Relaxed structures from a DFT study of Ga on Sr's site in SrBi2Ta2O9 (Cmc21)

They can include metastable forms and reference structures, such as a clean host or a free molecule. Learned potentials proposed many of the starting structures, and made any amorphous part.

A periodic cell (Bi16GaO72Sr7Ta16, charge +1), relaxed in r2SCAN with forces of up to 0.19 eV/Å left:
112
Lattice="0 0 -11.1166 0 11.1055 -5.5583 12.5713 -2.7764 0" pbc="T T T"
O 10.328 8.411 -15.495
O 1.612 8.427 -15.441
O 6.313 8.412 -15.111
O 8.666 4.591 -14.136
O 0.004 6.691 -14.095
O 3.917 7.369 -14.12
Ta 10.502 4.159 -14.032
Ta 2.079 6.936 -14.033
Sr 0.007 9.779 -13.991
Bi 5.016 9.522 -13.573
Bi 5.039 4.006 -13.526
Bi 7.554 6.775 -13.544
O 10.476 2.629 -12.803
O 2.097 5.406 -12.797
O 10.471 8.232 -12.746
O 10.89 5.487 -12.619
O 1.684 8.266 -12.622
O 1.484 2.444 -12.438
O 6.319 2.714 -12.313
O 6.276 5.476 -12.325
O 6.299 8.257 -12.334
O 8.708 0.937 -11.438
O 3.865 3.711 -11.432
O 3.958 9.324 -11.352
O -0.001 4.455 -11.329
O 8.618 6.559 -11.337
Ta 10.463 6.915 -11.271
Ta 2.115 9.691 -11.272
Ta 10.535 1.361 -11.191
Ta 2.039 4.135 -11.192
Sr 0.003 6.955 -11.193
O 0.004 9.953 -11.249
Bi 7.551 -1.218 -10.763
Bi 5.026 1.565 -10.75
Bi 7.533 4.347 -10.764
Bi 5.029 7.122 -10.756
O 10.435 2.858 -9.974
O 2.136 5.628 -9.97
O 10.419 8.442 -9.991
O 2.212 0.068 -9.928
O 1.707 2.896 -9.752
O 10.839 5.605 -9.836
O 1.739 8.378 -9.84
O 10.855 0.124 -9.747
O 6.295 0.104 -9.565
O 6.29 2.885 -9.56
O 6.266 5.644 -9.556
O 6.303 8.422 -9.565
Ta 10.496 -1.37 -8.482
O 8.631 -0.965 -8.501
Ta 2.076 1.408 -8.485
O 3.94 1.802 -8.531
O 8.636 4.55 -8.48
O 0.005 6.703 -8.549
O 3.946 7.313 -8.512
Sr 0.008 9.655 -8.49
O 12.568 -1.603 -8.435
Sr 0.001 4.155 -8.367
Ta 10.479 4.191 -8.427
Ta 2.103 6.964 -8.431
Bi 7.574 1.191 -8.003
Bi 5.02 3.977 -7.981
Bi 7.535 6.749 -7.983
Bi 5.073 9.56 -8.001
O 10.282 8.164 -7.274
O 2.103 -0.087 -7.177
O 10.5 2.682 -7.176
O 2.083 5.462 -7.17
O 10.854 -0.08 -6.988
O 1.724 2.698 -6.994
O 10.949 5.519 -7.035
O 1.645 8.295 -7.034
O 6.261 -0.07 -6.786
O 6.309 2.681 -6.787
O 6.269 5.462 -6.763
O 6.318 8.247 -6.774
O 12.553 7.78 -5.877
O 8.609 1.016 -5.751
O 3.964 3.792 -5.75
Ta 10.458 1.352 -5.666
Ta 2.118 4.13 -5.666
O 0.005 4.348 -5.671
O 8.606 6.553 -5.747
Sr 0.005 6.866 -5.652
Ta 10.412 6.974 -5.677
O 3.984 9.346 -5.719
Ta 2.182 9.741 -5.676
Sr 0.004 1.375 -5.648
Bi 7.494 -1.213 -5.269
Bi 5.081 1.567 -5.264
Bi 7.544 4.322 -5.197
Bi 5.069 7.088 -5.214
O 2.167 0.1 -4.417
O 10.46 2.888 -4.434
O 2.122 5.657 -4.427
O 10.969 5.662 -4.324
O 10.839 0.074 -4.177
O 1.742 2.843 -4.176
O 6.256 0.077 -4.012
O 6.307 2.867 -4.006
O 6.288 5.647 -3.994
Ta 10.351 -1.43 -2.936
O 8.567 -0.971 -2.911
O 0.001 1.013 -2.898
Ta 2.226 1.347 -2.933
O 4.008 1.801 -2.883
Sr 0.001 4.168 -2.865
Bi 7.539 1.237 -2.415
O 2.27 -0.16 -1.697
O 11.086 -0.334 -1.321
O 6.276 -0.076 -1.217
Ga 0.002 1.23 -0.964

A periodic cell (Bi16GaO72Sr7Ta16, charge -1), relaxed in r2SCAN:
112
Lattice="0 0 -11.1166 0 11.1055 -5.5583 12.5713 -2.7764 0" pbc="T T T"
O 10.401 8.382 -15.506
O 1.71 8.38 -15.41
O 6.294 8.429 -15.119
O 8.619 4.552 -14.105
O 0.001 6.693 -14.098
O 3.956 7.326 -14.105
Ta 10.471 4.184 -14.015
Ta 2.103 6.962 -14.015
Sr 0 9.734 -14.008
Bi 5.019 3.975 -13.523
Bi 7.543 6.757 -13.53
Bi 5.027 9.538 -13.523
O 10.452 2.696 -12.764
O 2.122 5.472 -12.765
O 10.45 8.241 -12.761
O 1.719 2.751 -12.657
O 10.884 5.501 -12.633
O 1.69 8.277 -12.632
O 6.29 2.669 -12.334
O 6.274 5.447 -12.34
O 6.298 8.227 -12.336
O 8.626 1.002 -11.338
O 3.946 3.773 -11.339
O 0.001 4.438 -11.311
O 8.627 6.542 -11.343
O 3.947 9.321 -11.34
O 0.002 9.971 -11.309
Ta 10.484 1.369 -11.237
Ta 2.087 4.146 -11.239
Sr 0.002 6.946 -11.216
Ta 10.473 6.946 -11.238
Ta 2.1 9.724 -11.238
Ga 12.569 -1.384 -11.144
Bi 7.548 4.34 -10.752
Bi 7.548 -1.205 -10.743
Bi 5.018 1.57 -10.738
Bi 5.028 7.117 -10.748
O 2.177 0.057 -9.952
O 10.445 2.876 -9.997
O 2.129 5.655 -9.999
O 10.43 8.422 -9.992
O 10.851 0.074 -9.832
O 1.721 2.855 -9.829
O 10.88 5.616 -9.849
O 1.695 8.395 -9.848
O 6.273 0.097 -9.556
O 6.294 2.876 -9.558
O 6.282 5.652 -9.562
O 6.297 8.428 -9.559
O 8.623 4.554 -8.559
O 3.952 7.327 -8.558
Ta 10.479 -1.373 -8.471
O 8.624 -0.998 -8.54
O 0.002 1.145 -8.483
Ta 2.09 1.403 -8.47
O 3.948 1.782 -8.545
Ta 10.476 4.179 -8.466
O 0.002 6.683 -8.55
Ta 2.098 6.956 -8.465
Sr 0 4.164 -8.437
Sr 0.002 9.736 -8.42
Bi 7.546 1.205 -7.962
Bi 5.023 3.982 -7.966
Bi 7.556 6.759 -7.964
Bi 5.018 9.532 -7.961
O 2.127 -0.089 -7.204
O 10.454 2.678 -7.218
O 2.12 5.452 -7.221
O 10.432 8.202 -7.24
O 10.87 -0.059 -7.064
O 1.705 2.716 -7.063
O 10.877 5.481 -7.073
O 1.697 8.255 -7.072
O 6.275 -0.101 -6.772
O 6.294 2.678 -6.776
O 6.279 5.453 -6.779
O 6.3 8.227 -6.775
O 8.619 1.012 -5.781
O 3.955 3.788 -5.78
O 0.002 4.418 -5.757
O 8.638 6.531 -5.795
O 3.936 9.308 -5.799
Sr 0.001 1.389 -5.66
Ta 10.473 1.378 -5.682
Ta 2.103 4.155 -5.681
Ta 10.487 6.948 -5.682
Ta 2.085 9.726 -5.683
O 0.002 9.895 -5.743
Sr 0.001 6.947 -5.649
Bi 7.553 -1.215 -5.178
Bi 5.026 1.562 -5.177
Bi 7.546 4.342 -5.192
Bi 5.022 7.124 -5.193
O 2.142 0.097 -4.435
O 10.45 2.864 -4.425
O 2.126 5.645 -4.429
O 10.868 0.058 -4.3
O 1.707 2.837 -4.297
O 10.865 5.6 -4.296
O 6.279 0.097 -3.996
O 6.296 2.872 -3.994
O 6.276 5.652 -4.004
O 0 1.141 -3.063
O 8.633 -1.006 -3.008
O 3.94 1.765 -3.002
Ta 10.493 -1.371 -2.88
Ta 2.079 1.406 -2.881
Sr 0 4.174 -2.873
Bi 7.55 1.205 -2.403
O 2.138 -0.128 -1.684
O 10.852 -0.024 -1.541
O 6.278 -0.106 -1.217

A periodic cell (Bi16GaO72Sr7Ta16, atomic moments summing to 0.8 μB), relaxed in r2SCAN with forces of up to 0.22 eV/Å left:
112
Lattice="0 0 -11.1166 0 11.1055 -5.5583 12.5713 -2.7764 0" pbc="T T T"
O 10.295 8.388 -15.506
O 1.679 8.376 -15.434
O 6.304 8.425 -15.12
O 8.626 4.554 -14.136
O 0.001 6.694 -14.081
O 3.947 7.332 -14.142
Ta 10.472 4.186 -14.024
Ta 2.103 6.963 -14.024
Sr 0.002 9.676 -13.984
Bi 5.012 3.968 -13.53
Bi 7.531 6.755 -13.543
Bi 5.04 9.549 -13.534
O 10.487 8.259 -12.761
O 10.434 2.705 -12.74
O 1.702 2.759 -12.679
O 2.141 5.48 -12.741
O 10.864 5.499 -12.639
O 1.711 8.275 -12.638
O 6.307 2.684 -12.335
O 6.265 5.451 -12.334
O 6.293 8.223 -12.347
O 8.62 6.565 -11.354
O 3.953 9.344 -11.35
O 8.656 0.979 -11.319
Ta 10.508 1.369 -11.259
O 3.917 3.748 -11.317
Ta 2.066 4.146 -11.258
O 0.002 4.472 -11.333
O 0.002 9.94 -11.302
Ta 10.465 6.937 -11.225
Sr 0.002 6.96 -11.216
Ta 2.107 9.714 -11.223
Bi 7.531 -1.202 -10.777
Bi 5.04 1.579 -10.777
Bi 7.541 4.352 -10.759
Bi 5.042 7.127 -10.761
Ga 0.002 1.342 -10.661
O 10.439 8.409 -9.991
O 10.991 -0.061 -9.933
O 2.279 0.061 -9.949
O 1.581 2.717 -9.932
O 10.468 2.796 -9.923
O 2.109 5.575 -9.924
O 10.86 5.593 -9.86
O 1.716 8.371 -9.858
O 6.267 0.103 -9.563
O 6.297 2.89 -9.563
O 6.285 5.663 -9.563
O 6.299 8.433 -9.562
O 0.002 1.037 -8.699
O 0.002 6.707 -8.552
Ta 10.412 -1.381 -8.458
O 8.604 -0.954 -8.538
Ta 2.159 1.396 -8.457
O 3.968 1.826 -8.539
Sr 0.001 4.202 -8.46
O 8.639 4.564 -8.531
O 3.937 7.343 -8.524
Ta 10.486 4.187 -8.442
Ta 2.089 6.963 -8.44
Sr 0.001 9.748 -8.426
Bi 7.522 1.24 -7.97
Bi 5.032 4.021 -7.973
Bi 7.56 6.777 -7.978
Bi 5.027 9.54 -7.982
O 2.089 -0.072 -7.204
O 10.476 2.709 -7.178
O 2.098 5.483 -7.179
O 10.399 8.194 -7.247
O 10.915 -0.053 -7.124
O 1.656 2.722 -7.123
O 10.941 5.513 -7.06
O 1.633 8.288 -7.058
O 6.272 -0.09 -6.781
O 6.287 2.7 -6.774
O 6.28 5.476 -6.781
O 6.313 8.252 -6.78
O 8.636 0.992 -5.806
O 3.934 3.765 -5.808
O 0.001 4.397 -5.761
O 8.629 6.526 -5.794
O 3.946 9.309 -5.8
Sr 0 1.363 -5.651
Ta 10.484 1.366 -5.68
Ta 2.087 4.143 -5.678
Ta 10.46 6.964 -5.681
Ta 2.115 9.741 -5.681
Sr 0.001 6.903 -5.65
O 0 10.188 -5.633
Bi 7.562 -1.196 -5.179
Bi 5.01 1.568 -5.171
Bi 7.535 4.34 -5.2
Bi 5.03 7.124 -5.205
O 2.132 0.082 -4.434
O 10.465 2.83 -4.401
O 2.107 5.608 -4.402
O 10.877 0.03 -4.329
O 1.696 2.807 -4.327
O 10.896 5.598 -4.317
O 6.286 0.108 -3.995
O 6.29 2.874 -3.991
O 6.26 5.642 -4.003
O -0.001 1.127 -3.071
O 8.647 -0.985 -3.016
O 3.927 1.781 -3.01
Ta 10.51 -1.373 -2.865
Ta 2.061 1.403 -2.864
Sr 0.001 4.163 -2.886
Bi 7.565 1.2 -2.419
O 2.167 -0.138 -1.69
O 10.871 -0.018 -1.563
O 6.277 -0.084 -1.222

A periodic cell (Bi16GaO72Sr7Ta16, charge +1), relaxed in r2SCAN with forces of up to 0.19 eV/Å left:
112
Lattice="0 0 -11.1166 0 11.1055 -5.5583 12.5713 -2.7764 0" pbc="T T T"
O 10.325 8.582 -15.673
O 1.619 8.443 -15.439
O 6.305 8.429 -15.132
O 3.925 7.383 -14.151
O 12.557 3.942 -14.11
O 8.647 4.564 -14.078
Ta 10.491 4.171 -13.983
Ta 2.082 6.999 -14.024
Sr 0.008 9.769 -13.983
Bi 5.033 9.567 -13.568
Bi 5.028 3.996 -13.525
Bi 7.555 6.777 -13.544
O 10.51 2.563 -12.84
O 10.596 8.211 -12.823
O 2.082 5.535 -12.737
O 1.739 2.758 -12.591
O 10.874 5.455 -12.565
O 1.682 8.325 -12.643
O 6.341 2.723 -12.305
O 6.273 5.503 -12.317
O 6.294 8.265 -12.332
O 8.721 0.952 -11.496
O 3.983 3.878 -11.354
O 8.638 6.635 -11.374
O 3.94 9.412 -11.411
Ta 10.543 1.388 -11.176
O 12.56 1.676 -11.233
Ta 2.135 4.178 -11.213
Ta 10.491 6.945 -11.2
Sr 0.049 6.985 -11.172
O 12.556 7.172 -11.22
Ta 2.101 9.768 -11.228
Ga 11.951 -1.689 -10.853
Bi 7.519 -1.236 -10.839
Bi 5.092 1.567 -10.777
Bi 7.537 4.349 -10.765
Bi 5.036 7.114 -10.78
O 10.393 2.916 -10.017
O 2.123 5.708 -9.961
O 10.437 8.502 -9.992
O 2.327 0.078 -9.927
O 1.865 2.947 -9.767
O 10.818 5.659 -9.788
O 1.741 8.437 -9.831
O 10.684 0.191 -9.655
O 6.319 0.119 -9.581
O 6.269 5.67 -9.572
O 6.292 8.422 -9.563
O 6.327 2.885 -9.545
O 12.534 -1.554 -9.04
O 12.541 3.953 -8.551
Ta 2.162 1.444 -8.508
O 8.632 4.577 -8.48
O 3.944 7.362 -8.47
Ta 10.357 -1.322 -8.368
O 3.991 1.751 -8.427
Sr 0.022 4.172 -8.42
Ta 10.472 4.163 -8.425
Ta 2.104 6.996 -8.433
Sr 0.015 9.739 -8.407
O 8.54 -1.079 -8.338
Bi 5.022 3.983 -7.953
Bi 7.518 6.768 -8.013
Bi 5.032 9.56 -8.016
Bi 7.545 1.251 -7.949
O 10.366 8.066 -7.322
O 1.898 -0.004 -7.195
O 10.47 2.636 -7.221
O 2.062 5.503 -7.174
O 1.627 2.718 -7.07
O 10.931 -0.141 -6.965
O 10.914 5.472 -6.975
O 1.609 8.327 -7.033
O 6.278 -0.085 -6.768
O 6.31 2.696 -6.754
O 6.26 5.478 -6.776
O 6.324 8.297 -6.777
O 8.658 0.973 -5.782
O 3.934 3.779 -5.813
O 3.963 9.326 -5.77
O 12.551 1.621 -5.705
Ta 2.091 4.146 -5.674
O 8.559 6.582 -5.713
Ta 10.369 6.894 -5.695
O 12.533 7.66 -5.718
Ta 2.163 9.773 -5.673
Sr 0.051 1.381 -5.574
Ta 10.498 1.384 -5.604
Sr 0.022 6.9 -5.631
Bi 7.521 -1.205 -5.264
Bi 7.506 4.315 -5.184
Bi 5.038 7.115 -5.194
Bi 5.003 1.556 -5.136
O 10.424 2.939 -4.468
O 2.169 0.135 -4.427
O 2.107 5.649 -4.41
O 1.726 2.858 -4.264
O 10.888 5.698 -4.255
O 10.866 0.153 -4.102
O 6.285 0.065 -3.991
O 6.287 2.88 -3.995
O 6.255 5.643 -3.984
O 0.04 1.134 -3.032
O 3.962 1.804 -2.984
Ta 10.53 -1.427 -2.829
O 8.733 -0.9 -2.775
Ta 2.097 1.423 -2.826
Sr 0.085 4.186 -2.811
Bi 7.628 1.205 -2.418
O 2.225 -0.124 -1.685
O 6.272 -0.048 -1.21
O 11.184 -0.507 -1.055

A periodic cell (Bi16GaO72Sr7Ta16, atomic moments summing to 0.7 μB), relaxed in r2SCAN with forces of up to 0.23 eV/Å left:
112
Lattice="0 0 -11.1166 0 11.1055 -5.5583 12.5713 -2.7764 0" pbc="T T T"
O 10.431 8.486 -15.626
O 1.686 8.387 -15.42
O 6.293 8.402 -15.123
O 12.558 3.922 -14.111
O 8.614 4.531 -14.116
O 3.938 7.305 -14.132
Ta 10.464 4.159 -14.003
Ta 2.092 6.935 -14.01
Sr 0.001 9.655 -13.947
Bi 4.988 3.964 -13.511
Bi 7.527 6.738 -13.532
Bi 5.033 9.529 -13.527
O 10.459 2.668 -12.771
O 2.096 5.464 -12.754
O 10.497 8.198 -12.813
O 1.715 2.737 -12.641
O 10.862 5.464 -12.614
O 1.699 8.254 -12.623
O 6.294 2.67 -12.329
O 6.257 5.44 -12.323
O 6.277 8.199 -12.34
O 8.624 1.002 -11.37
O 3.936 3.784 -11.355
O 8.617 6.55 -11.351
O 12.561 1.658 -11.278
O 12.561 7.156 -11.299
O 3.942 9.332 -11.349
Ta 10.492 1.332 -11.231
Ta 2.068 4.112 -11.223
Sr 0.003 6.935 -11.201
Ta 10.465 6.928 -11.221
Ta 2.095 9.71 -11.22
Bi 7.498 -1.241 -10.789
Bi 5.047 1.551 -10.773
Bi 7.541 4.322 -10.753
Bi 5.019 7.102 -10.773
Ga 12.414 -1.866 -10.699
O 2.234 0.081 -9.984
O 10.435 2.872 -9.985
O 2.111 5.646 -9.972
O 10.428 8.435 -10.022
O 10.789 0.078 -9.788
O 1.782 2.856 -9.789
O 10.859 5.619 -9.827
O 1.696 8.386 -9.833
O 6.264 0.078 -9.568
O 6.297 2.86 -9.552
O 6.265 5.639 -9.566
O 6.294 8.396 -9.555
O 0.002 1.06 -8.78
O 8.557 -1.075 -8.486
Ta 2.168 1.393 -8.468
O 3.997 1.736 -8.479
O 12.555 3.914 -8.53
Sr 0.001 4.146 -8.454
Ta 10.47 4.148 -8.464
O 8.626 4.56 -8.532
Ta 2.089 6.941 -8.452
O 3.932 7.335 -8.516
Ta 10.38 -1.378 -8.441
Sr 0.003 9.723 -8.409
Bi 7.511 1.209 -7.959
Bi 5.017 3.978 -7.956
Bi 7.513 6.75 -8.004
Bi 5.016 9.523 -8.007
O 10.388 8.148 -7.276
O 2.052 -0.102 -7.217
O 10.446 2.657 -7.214
O 2.094 5.446 -7.201
O 10.907 -0.12 -7.069
O 1.644 2.666 -7.074
O 10.903 5.488 -7.028
O 1.642 8.271 -7.036
O 6.26 -0.111 -6.773
O 6.294 2.676 -6.763
O 6.256 5.453 -6.778
O 6.303 8.246 -6.782
O 8.633 0.958 -5.795
O 12.555 1.613 -5.768
O 3.922 3.745 -5.806
O 3.982 9.311 -5.767
Ta 10.482 1.36 -5.665
Ta 2.074 4.123 -5.675
O 8.57 6.566 -5.731
Ta 10.389 6.897 -5.7
Ta 2.164 9.702 -5.682
O 0.004 10.164 -5.652
Sr 0.002 1.348 -5.625
Sr -0.001 6.897 -5.641
Bi 7.564 -1.212 -5.178
Bi 4.994 1.536 -5.152
Bi 7.504 4.3 -5.178
Bi 5.028 7.089 -5.194
O 2.12 0.09 -4.439
O 10.44 2.857 -4.437
O 2.1 5.612 -4.423
O 10.875 0.053 -4.283
O 1.68 2.818 -4.29
O 10.864 5.632 -4.289
O 6.268 0.066 -3.986
O 6.277 2.851 -3.993
O 6.247 5.622 -3.993
O 12.563 -1.661 -3.044
O 8.636 -0.998 -3.007
O 3.92 1.767 -3.008
Ta 10.499 -1.392 -2.857
Ta 2.057 1.387 -2.845
Sr 12.568 1.376 -2.838
Bi 7.577 1.196 -2.396
O 2.176 -0.162 -1.693
O 10.849 -0.065 -1.511
O 6.263 -0.097 -1.22

A periodic cell (Bi16GaO72Sr7Ta16, atomic moments summing to 0.7 μB), relaxed in r2SCAN with forces of up to 0.40 eV/Å left:
112
Lattice="0 0 -11.1166 0 11.1055 -5.5583 12.5713 -2.7764 0" pbc="T T T"
O 10.26 8.378 -15.494
O 1.665 8.402 -15.438
O 6.296 8.427 -15.124
O 3.923 7.337 -14.153
O 12.559 3.936 -14.098
O 8.606 4.549 -14.141
Ta 10.452 4.182 -14.025
Sr 12.546 6.898 -13.98
Ta 2.078 6.96 -14.019
Bi 4.983 3.984 -13.527
Bi 7.514 6.76 -13.547
Bi 5.025 9.553 -13.536
O 10.44 2.742 -12.724
O 1.698 2.766 -12.679
O 2.108 5.494 -12.741
O 10.847 5.524 -12.655
O 10.487 8.287 -12.746
O 1.687 8.281 -12.642
O 6.27 8.222 -12.352
O 6.285 2.691 -12.343
O 6.246 5.457 -12.34
O 8.618 1.016 -11.355
O 8.603 6.576 -11.357
O 3.93 9.343 -11.361
O 12.557 1.691 -11.31
O 3.907 3.771 -11.346
Ta 2.044 4.131 -11.25
O 12.561 7.178 -11.311
Ta 10.483 1.355 -11.242
Sr 12.544 4.179 -11.231
Ta 10.447 6.951 -11.237
Ta 2.08 9.72 -11.232
Bi 7.504 -1.196 -10.789
Bi 5.034 1.584 -10.792
Bi 7.528 4.357 -10.762
Bi 5.014 7.133 -10.777
Ga 0.137 1.038 -10.68
O 2.167 0.126 -10.021
O 10.431 8.401 -9.971
O 10.835 0.026 -9.865
O 1.657 2.786 -9.872
O 10.449 2.828 -9.927
O 2.1 5.607 -9.941
O 10.855 5.602 -9.871
O 1.688 8.383 -9.861
O 6.251 0.107 -9.576
O 6.282 2.892 -9.569
O 6.256 5.665 -9.571
O 6.282 8.436 -9.572
O 12.549 -1.721 -8.764
Ta 10.377 -1.361 -8.482
O 8.558 -0.976 -8.511
Ta 2.162 1.415 -8.453
Sr 12.547 1.406 -8.483
O 3.977 1.777 -8.519
O 12.558 3.936 -8.541
Ta 10.466 4.193 -8.46
O 8.62 4.584 -8.543
Ta 2.071 6.956 -8.465
O 3.913 7.366 -8.53
Sr 12.543 6.979 -8.438
Bi 7.504 1.234 -7.98
Bi 5.013 4.019 -7.973
Bi 7.528 6.777 -7.994
Bi 5.032 9.553 -8.021
O 2.067 -0.081 -7.234
O 10.452 2.736 -7.165
O 2.086 5.49 -7.185
O 10.361 8.224 -7.224
O 10.9 -0.049 -7.12
O 1.634 2.711 -7.113
O 10.92 5.542 -7.069
O 1.617 8.305 -7.053
O 6.25 -0.082 -6.785
O 6.278 2.709 -6.778
O 6.248 5.479 -6.79
O 6.296 8.267 -6.791
O 8.618 0.993 -5.806
O 12.557 1.632 -5.772
O 3.908 3.766 -5.814
O 8.576 6.535 -5.797
O 3.959 9.344 -5.763
Sr 12.541 -1.407 -5.658
Ta 10.47 1.367 -5.69
Sr 12.544 4.133 -5.663
Ta 2.061 4.153 -5.678
Ta 10.395 6.958 -5.687
Ta 2.14 9.707 -5.705
O 12.538 7.451 -5.634
Bi 7.554 -1.181 -5.186
Bi 4.986 1.574 -5.172
Bi 7.507 4.328 -5.204
Bi 5.026 7.121 -5.196
O 2.109 0.094 -4.445
O 10.452 2.822 -4.392
O 2.09 5.619 -4.409
O 10.866 0.031 -4.336
O 1.667 2.818 -4.324
O 10.872 5.603 -4.335
O 6.262 0.105 -3.996
O 6.266 2.878 -3.998
O 6.242 5.644 -4.01
O 12.551 -1.632 -3.054
O 8.627 -0.97 -3.032
O 3.906 1.788 -3.025
Ta 10.489 -1.364 -2.863
Ta 2.04 1.407 -2.873
Sr 12.549 1.398 -2.877
Bi 7.563 1.22 -2.417
O 2.148 -0.133 -1.698
O 10.828 0.014 -1.574
O 6.262 -0.07 -1.234
